DFT results

Formula  Space group  System  Method  Remark  Mean atomic volume [Å³ per atom]  experiment
orthorhombic ordered MgSb0.5As1.5  Cmc2_1, no. 36  -  HSE06  -  28  -
HfZrNi8As4  Cmmm  +2% biaxial strain in the (100) plane  PBEsol  -  13  -
cubic SmNiO3  Pm-3m, no. 221  started as P4/mmm  MACE-MPA-0 (machine-learned potential)  -  11  SmNiO3 (Pnma): volume 10.96 Å³/atom (diffraction)
cubic CO2  Pa-3, no. 205  at 1 GPa  rev-vdW-DF2  -  13  CO2 (Pa-3) at ambient pressure: volume 14.82 Å³/atom (150 K, diffraction)
Mg3LaHf2  P4/mmm  -  r2SCAN  -  24  -
tetragonal Co4IrNiAl6  P4mm, no. 99  -  r2SCAN+rVV10  doubtful  12  -
tetragonal HfMn2Zn3  P4/mmm, no. 123  -  LDA  not the ground state  14  -
tetragonal Ti4Ru2NiAl9  P4mm, no. 99  -  r2SCAN  -  15  -
orthorhombic Hf2Ru2SiGe3  Amm2, no. 38  -  HSE06  -  16  -
monoclinic TiPt2Al5  P2/m, no. 10  -  r2SCAN  -  15  -
TiSi2O6  C2  +1.2% uniaxial strain along [010]  r2SCAN  -  14  -
orthorhombic Pt4NiAl2Ru3  Amm2, no. 38  -  MACE-MPA-0 (machine-learned potential)  -  14  -
Mg3Cd3Se4Te2  P3m1  -  PBEsol  -  29  -
trigonal HfNbCS  P-3m1, no. 164  -  r2SCAN  -  14  -
ZrNi4Sb  F-43m  -  PBEsol  -  13  -
SrCoPdO6  P-31m  +2% uniaxial strain along [0001]  r2SCAN  -  13  -
Ba3CaTe2Se2  Cmmm  -  PET-MAD-S 1.6 (machine-learned potential)  -  38  -
cubic perovskite SrFeO3  Pm-3m, no. 221  +1% biaxial strain in the (001) plane  PET-OMat-S (machine-learned potential)  -  12  -
rhombohedral Al7PAs6  R3m, no. 160  -  MACE-MPA-0 (machine-learned potential)  -  23  -
cubic Mg2GeSe4  Fd-3m, no. 227  +1.5% biaxial strain in the (001) plane  r2SCAN  -  23  -
Mg2Ga  P-62c  at 2 GPa  r2SCAN  -  19  Mg2Ga (P-62c) at ambient pressure: volume 20.15 Å³/atom (diffraction)
Li4UO5  I4/m  +2.25% biaxial strain in the (001) plane  N12  -  10  -
rutile SnO2  P4_2/mnm, no. 136  -  r2SCAN+rVV10  -  12  volume 11.92 Å³/atom (diffraction)
cubic double perovskite Ba2ZnWO6  -  -  vdW-DF3-opt2  -  14  volume 13.37 Å³/atom (diffraction)